PBE gives tantalum pentoxide (Ta2O5) (I4/mmm) a unit-cell edge length a of 5.291 angstrom, a lattice constant c of 9.622 angstrom, a density of 5.448 g cm⁻³ and a mean nearest-neighbour distance of 1.922 angstrom. When Ta2O5 (phase not stated) is measured, the density is 8.2 g/cm³ (given as specific gravity).
r2SCAN predicts that mercury(I) oxide (Hg2O) (Pn-3m) (at 2 GPa) has a unit-cell edge length a of 5.131 angstrom, a density of 10.26 g cm⁻³, a mean nearest-neighbour distance of 2.222 angstrom, a d_min(Hg–first shell) of 2.222 angstrom, a d_max from Hg to its first coordination shell of 2.222 angstrom and a volume change of -3.497 %.
PBEsol gives CeLi8O6 (R-3) a unit-cell edge length a of 5.580 angstrom, a lattice constant c of 16.02 angstrom, a density of 3.364 g cm⁻³ and a mean nearest-neighbour distance of 1.939 angstrom. When CeLi8O6 (R-3) is measured, a = 5.643, c = 16.027 Å (X-ray diffraction).
PBEsol predicts that Al4GaN5 (Imm2) has a unit-cell edge length a of 3.113 angstrom, a b-axis lattice constant of 15.56 angstrom, a lattice constant c of 4.398 angstrom, a density of 3.860 g cm⁻³ and a mean nearest-neighbour distance of 1.897 angstrom.
PBE gives Sb (Pm-3m) a unit-cell edge length a of 3.115 angstrom, a density of 6.691 g cm⁻³ and a mean nearest-neighbour distance of 3.115 angstrom. Measurements on it find a = 3.16 Å (diffraction). Measurements on Sb (alpha (grey), rhombohedral, R-3m) find a density of 6.68 g/cm³ (298 K).
LDA predicts that SiSn (Pmma) has a unit-cell edge length a of 4.145 angstrom, a b-axis lattice constant of 4.222 angstrom, a lattice constant c of 5.981 angstrom, a density of 4.658 g cm⁻³, a mean nearest-neighbour distance of 2.496 angstrom and a d_min(Sn–any atom) of 2.574 angstrom.
PBE predicts that K2O6SbV (Fm-3m) (at 9 GPa) has a unit-cell edge length a of 7.730 angstrom, a density of 4.988 g cm⁻³, a mean nearest-neighbour distance of 2.061 angstrom and an average V-site bond length (6 nearest neighbors) of 1.879 angstrom.
PBE predicts that Ta2WMo3C6 (Cm) (+4.5% uniaxial strain along [001]) has a unit-cell edge length a of 9.829 angstrom, a b-axis lattice constant of 4.359 angstrom, a lattice constant c of 6.499 angstrom, a density of 11.43 g cm⁻³, a mean nearest-neighbour distance of 2.136 angstrom and a d_min(Mo–first shell) of 2.028 angstrom.
PBEsol predicts that nickel (Ni) has a unit-cell edge length a of 3.461 angstrom, a density of 9.401 g cm⁻³, a mean nearest-neighbour distance of 2.448 angstrom, a d_min(Ni–first shell) of 2.448 angstrom and a d_max from Ni to its first coordination shell of 2.448 angstrom. In experiments on it, a = 3.524 Å (fcc) and the density is 8.9 g/cm³ (fcc, 298 K).
r2SCAN gives MoCrO6 (Amm2) a unit-cell edge length a of 6.845 angstrom, a b-axis lattice constant of 5.790 angstrom, a lattice constant c of 5.718 angstrom, a density of 3.575 g cm⁻³, a mean nearest-neighbour distance of 1.686 angstrom and a d_min(Cr–first shell) of 1.591 angstrom.
PBEsol gives γ-P3N5 (Imm2) (-3.6% uniaxial strain along [001]) a unit-cell edge length a of 2.622 angstrom, a b-axis lattice constant of 12.98 angstrom, a lattice constant c of 4.251 angstrom, a density of 3.742 g cm⁻³, a mean nearest-neighbour distance of 1.662 angstrom and a d_min(N–first shell) of 1.582 angstrom. Experimentally, P3N5 (Imm2) has a = 2.613 Å (powder XRD, on the paper's own axes). Experimentally, unstrained P3N5 (γ, Imm2) has a density of 3.65 g/cm³.
r2SCAN gives Ge3Si2Sn (P3m1) (-0.5% biaxial strain in the (0001) plane) a unit-cell edge length a of 4.032 angstrom, a lattice constant c of 9.992 angstrom, a density of 4.636 g cm⁻³, a mean nearest-neighbour distance of 2.429 angstrom, a d_min(Si–first shell) of 2.381 angstrom and a d_max from Si to its first coordination shell of 2.450 angstrom.
PBEsol predicts that KSe4W2 (Fd-3m) (at 3 GPa) has a unit-cell edge length a of 11.12 angstrom, a density of 6.991 g cm⁻³, a mean nearest-neighbour distance of 2.598 angstrom and an average Se-site bond length (3 nearest neighbors) of 2.560 angstrom.
PBE predicts that Be5Fe2Al4 (C2/m) has a unit-cell edge length a of 7.536 angstrom, a b-axis lattice constant of 4.372 angstrom, a lattice constant c of 7.810 angstrom, a density of 3.529 g cm⁻³, a mean nearest-neighbour distance of 2.306 angstrom and a cell angle beta (conventional cell) of 104.5 degrees.
r2SCAN predicts that As6Ca5Ga2 (Pbam) (at 1 GPa) has a unit-cell edge length a of 11.32 angstrom, a b-axis lattice constant of 13.09 angstrom, a lattice constant c of 4.132 angstrom, a density of 4.282 g cm⁻³, a mean nearest-neighbour distance of 2.675 angstrom and a d_min(Ga–first shell) of 2.465 angstrom. In the lab, As6Ca5Ga2 (Pbam) shows a = 11.357, b = 13.224, c = 4.138 Å (diffraction, on the paper's own axes). In the lab, As6Ca5Ga2 (orthorhombic, Pbam) at ambient pressure shows a density of 4.11 g/cm³ (directly measured).
PBE predicts that ScMnCo (Amm2) (+1% biaxial strain in the (100) plane) (remark: doubtful) has a unit-cell edge length a of 8.204 angstrom, a b-axis lattice constant of 4.923 angstrom, a lattice constant c of 8.344 angstrom, a density of 6.261 g cm⁻³, a mean nearest-neighbour distance of 2.541 angstrom and a d_min(Mn–first shell) of 2.382 angstrom.